We ran r2SCAN+rVV10 on trigonal InTeBr [P3m1] and found that its crystallographic density D_x is 4.83 g/cc, its ΔE vs. competing phases is 37 meV per atom and its cohesive energy per atom is 2.86 eV per atom.
When monoclinic TiHf₅Ba₂Ra₄O₁₈ [C2/m] is calculated with r²SCAN, the ε_elec from r2SCAN is 4.61.
We ran r²SCAN on Li2Ba4SrGa2P4H2S2 [Pc] and found that its volume is 24.4 Å³/atom.
We ran r²SCAN on Mg2Cd4Ge2Te3Se5 [P3m1] and found that its crystallographic density D_x is 5.15 g/cc, its ΔE vs. competing phases is 34 meV per atom and its cohesive energy per atom is 2.89 eV per atom.
We ran r2SCAN+rVV10 on monoclinic ErRb₅Br₈ [C2/m] (remark: 4f levels left out) and found that its calculated bandgap is 4.46 eV.
We ran r2SCAN with the gap of HSE06, with independent particles on zinc-blende ScN [F-43m] and found that its k_film(532 nm) is 0.00 and its n_film(532 nm) is 2.53.
Experiment gives BeSiN2 (Pna21) a volume of 8.36 Å³/atom (diffraction). When tetragonal BeSiN₂ [P4̄m2] is calculated with r2SCAN, at 300 K with vibrations, the vibrationally corrected r²SCAN volume at 300 K is 8.37 Å³/atom.
We ran r²SCAN on rhombohedral Mg₂BiSbO₆ [R3] and found that its volume is 11.9 Å³/atom.